Crystal	Symmetry	System	Theory	Theoretical band gap [eV]	measured
GeSiC2	P-4m2	-1% biaxial strain in the (100) plane	HSE06@PBE	2.33	-
HfTiN2	R3m	-	HSE06	0.00	-
VSb2	I4/mcm, tetragonal	-	PW91	0.00	-
chalcopyrite AgGaTe2	-	-	LDA	0.26	band gap = 1.36 eV